Computed values

We ran HSEsol on CuH [P63mc] and found that its calculated band-gap energy is 1.5 eV. We ran an optimally tuned hybrid with spin-orbit coupling on 1:2 ordered perovskite Ba3MgTa2O9 (based on the r2SCAN crystal structure) and found that its calculated band-gap energy is 5.5 eV. Experiment gives Zn2P2S6 (C2/m) a band gap of 3.4 eV. When Zn2P2S6 [C2/m, #12] is calculated with rev-vdW-DF2, the calculated band-gap energy is 1.9 eV. In experiments on IrS2 (Pnma), the optical gap is 0.9 eV (300 K, direct). When IrS2 [Pnma, #62] (based on the r2SCAN crystal structure) is calculated with G0W0 from r²SCAN, the calculated band-gap energy is 1.0 eV.